First-principles data

wittichenite BiCu$_3$S$_3$, ε$_{biax}$ = -3.6% in the (100) plane
functional: PBE
volume: 19.0 Å³/atom
measured: unstrained BiCu3S3 (P212121): volume = 19.26 Å³/atom (diffraction)

sulfur (P3$_1$21)
functional: PET-OMAD-S+D3(BJ) (machine-learned potential)
remark: doubtful: it relaxed to a cell whose proportions differ from the given one's by over 8%
isotropic shear modulus μ (Hill approximation): 12.70 GPa
Hill-averaged Young's modulus: 33.10 GPa
Poisson's ratio from the Hill-averaged bulk and shear moduli: 0.303
measured: S (Fddd): Young's modulus = 19.5 GPa; S (amorphous, glassy): Poisson's ratio = 0.379 (273 K); S (orthorhombic, Fddd): shear modulus = 5.3 GPa (single crystal, 298 K, isotropic aggregate value)

AlAuMg (F$\bar{4}$3m)
functional: PBE
E$_{form}$: -0.44 eV atom⁻¹

SnSi3Ge4 (P-4m2)
functional: PBEsol
calculated band gap: 0.19 eV

Hg2Sn2STe3 (Pmmm)
functional: PBEsol
E$_{form}$: -0.21 eV atom⁻¹

N$_{11}$Si$_6$Y$_3$ (P4bm), P = 6 GPa
functional: GFN1-xTB (tight binding)
calculated minimum direct band gap: 0.556 eV

As$_3$In$_4$P (Pc)
functional: r²SCAN
remark: doubtful: it includes the strain energy of another functional's geometry
E$_{form}$: -0.37 eV atom⁻¹

O3-sodium cobalt oxide (R$\bar{3}$m)
functional: revPBE
calculated minimum direct band gap: 0.849 eV

As$_3$Ga$_4$N (P$\bar{4}$3m)
functional: PBEsol
isotropic shear modulus μ (Hill approximation): 43.06 GPa
Hill-averaged Young's modulus: 110.4 GPa
elastic stiffness c11: 126.0 GPa
elastic stiffness c12: 63.19 GPa
elastic stiffness c44: 53.21 GPa
Poisson's ratio from the Hill-averaged bulk and shear moduli: 0.281

GeI$_4$Pb (C2/m)
functional: PBE0@PBE
calculated band gap: 2.52 eV

Al$_6$La (Pm$\bar{3}$m)
functional: r²SCAN
frequency of the lowest Γ-point optical mode (negative values denote imaginary frequencies): -75.22 cm⁻¹

MoN$_2$Nb (P$\bar{3}$m1), ε = +3% along [0001], all other strain components zero
functional: r²SCAN
electronic DOS in a window of about ±0.2 eV centered on the Fermi energy: 0.413 states/eV per atom

Si$_2$TiZr (Pmc2$_1$), ε$_{biax}$ = +1.2% in the (001) plane
functional: PBEsol
electronic DOS in a window of about ±0.2 eV centered on the Fermi energy: 0.297 states/eV per atom
E$_{strain}$: 3.879 meV/atom
avg. in-plane stress (+ = tension): 3.280 GPa

Re$_2$S$_3$Se (P$\bar{6}$m2)
functional: optB88-vdW
calculated band gap: 0.00 eV

AsTeTh (P4/nmm)
functional: r²SCAN
electronic DOS in a window of about ±0.2 eV centered on the Fermi energy: 0.256 states/eV per atom
isotropic shear modulus μ (Hill approximation): 37.96 GPa
Hill-averaged Young's modulus: 97.92 GPa
elastic stiffness c11: 122.5 GPa
elastic stiffness c12: 53.71 GPa
elastic stiffness c13: 57.95 GPa

As$_2$HfLi$_5$N (P4/mmm)
functional: LDA
remark: doubtful: the k-mesh, or the interpolation on it, may be too coarse
electronic DOS in a window of about ±0.2 eV centered on the Fermi energy: 0.105 states/eV per atom

cubic strontium hafnate (Pm$\bar{3}$m)
functional: PET-MAD-S 1.6 (machine-learned potential)
volume: 13.9 Å³/atom

CsAgO (I4/mmm), at 4 GPa
functional: PBEsol
lattice parameter a: 9.647 angstrom
unit-cell edge length c: 5.909 angstrom
crystal density: 6.203 g/cm^3
mean nearest-neighbour distance: 2.283 angstrom
shortest center-to-vertex distance in the Cs coordination polyhedron: 2.813 angstrom
distance from cesium to the furthest atom in its first coordination sphere: 2.955 angstrom
measured: CsAgO (I4/mmm) at ambient pressure: a = 10.243, c = 6.168 Å; CsAgO (KAgO type, I-4) at ambient pressure: density = 5.1 g/cm³ (directly measured density)

GaIn$_3$PSb$_3$ (Pmm2), ε$_{biax}$ = +2.25% in the (001) plane
functional: MACE-MPA-0 (machine-learned potential)
remark: without LO-TO splitting
top zone-centre optical mode: 271 cm⁻¹

Mg$_6$S$_7$Zn (R$\bar{3}$m), ε$_{biax}$ = -2.25% in the (0001) plane
functional: HSE06
calculated minimum direct band gap: 3.360 eV

O$_8$Ti$_3$Zr (P2), +1.6% strain applied along the [001] axis
functional: SCAN
electron effective mass: 3.98 mₑ

Cl$_4$La$_3$O$_4$Sc (I4mm)
functional: MACE-MPA-0 (machine-learned potential)
E$_{form}$: -3.23 eV atom⁻¹

rhombohedral LaOF (R-3m)
functional: LDA
calculated minimum direct band gap: 4.161 eV

cobalt(II) iodide, two-dimensional crystal
functional: PBEsol
electronic DOS in a window of about ±0.2 eV centered on the Fermi energy: 0.810 states/eV per atom
spin polarization P close to the Fermi level: 99.37 %
highest spin moment of any atom: 0.869 Bohr magnetons

Cl$_4$N$_2$PSb (Cm)
functional: PET-OMat-S+D3(BJ) (machine-learned potential)
remark: without LO-TO splitting
top zone-centre optical mode: 1034 cm⁻¹

CuIr (Cmmm)
functional: LDA
volume: 13.0 Å³/atom

InGaSTe (Pm), +2.4% biaxial strain in the (001) plane, other dimensions held
functional: PBE
remark: doubtful: the k-points may have missed a band edge, or a crossing of bands
electron effective mass: 0.35 mₑ

B$_2$InN$_4$Y (R3m)
functional: PET-OMAD-S+D3(BJ) (machine-learned potential)
frequency of the lowest Γ-point optical mode (negative values denote imaginary frequencies): 69.49 cm⁻¹

monoclinic HfZr2NbO8 (No. 10)
functional: MACE-MPA-0 (machine-learned potential)
isotropic shear modulus μ (Hill approximation): 94.03 GPa
Hill-averaged Young's modulus: 250.5 GPa
Poisson's ratio from the Hill-averaged bulk and shear moduli: 0.332
speed of sound (longitudinal, polycrystalline): 7.168 km s⁻¹
S-wave velocity of the polycrystalline material: 3.595 km s⁻¹
Θ$_D$ (elastic): 538.7 K

MoS$_2$Se$_2$W (P3m1)
functional: GFN1-xTB (tight binding)
calculated band gap: 0.99 eV
measured: MoS2Se2W (alloy, P63/mmc): optical gap = 1.74 eV (nanostructure, UV-Vis absorbance)

MoO$_6$W (P2$_1$), +1.5% strain applied along the [100] axis
functional: PBEsol
remark: doubtful: the cells may differ in a second way, such as a distortion that only some of them made, so their differences needn't come from the stated change
calculated minimum direct band gap: 1.219 eV

A15 niobium-germanium (Pm$\bar{3}$n), ε$_{biax}$ = -2% in the (110) plane
functional: r²SCAN
electronic DOS in a window of about ±0.2 eV centered on the Fermi energy: 1.189 states/eV per atom
E$_{strain}$: 11.74 meV/atom
avg. in-plane stress (+ = tension): -6.201 GPa